Task: estimate the PET-OMat-S (machine-learned potential) result for Li2CuAlAs2 [R3m] (at 5 GPa).
Answer: mean atomic volume 15.9 A^3/atom

Q: What does GGA-PBEsol give for Ba2OsInO6 [No. 225] (remark: not the ground state)?
A: The mean atomic volume is 13.8 A^3/atom.

Q: What does RPBE give for cubic PbTiO3 [Pm-3m]?
A: The mean atomic volume is 12.8 A^3/atom.
Experiment gives PbTiO3 (P4mm) a volume of 12.67 Å³/atom (158 K, diffraction).

Task: estimate the PBE+D3(BJ) result for HfSnS2Se2 [No. 156].
Answer: mean atomic volume 23.5 A^3/atom

Q: What does GGA-PBEsol give for Al3P2As [P3m1] (-1% uniaxial strain along [0001])?
A: The mean atomic volume is 21.1 A^3/atom.

Task: estimate the r²SCAN result for InGaSeTe [Ima2] (-0.75% biaxial strain in the (001) plane).
Answer: mean atomic volume 28.3 A^3/atom

Q: What does rigid-ion Morse (force field) give for rutile-type ZrO2?
A: The mean atomic volume is 12.8 A^3/atom.
When ZrO2 (P21/c) is measured, the volume is 11.88 Å³/atom (diffraction).

Q: What does GGA-PBEsol give for W2Cu [No. 225]?
A: The mean atomic volume is 15.9 A^3/atom.

Q: What does PET-OMAD-S (machine-learned potential) give for LaAgSb2 [P4/nmm]?
A: The mean atomic volume is 25.5 A^3/atom.

Task: estimate the MACE-MPA-0 (machine-learned potential) result for In6AlAs7 [No. 8].
Answer: mean atomic volume 28.7 A^3/atom

Task: estimate the GFN1-xTB (tight binding) result for ordered Ga0.25Al0.75As [No. 164] (biaxially strained by -3.6% in the (11-20) plane) (remark: doubtful: it relaxed to a cell whose proportions differ from the given one's by over 8%).
Answer: mean atomic volume 17.1 A^3/atom

Task: estimate the GGA-PBEsol result for Ga3Al2As4Sb [No. 160].
Answer: mean atomic volume 23.9 A^3/atom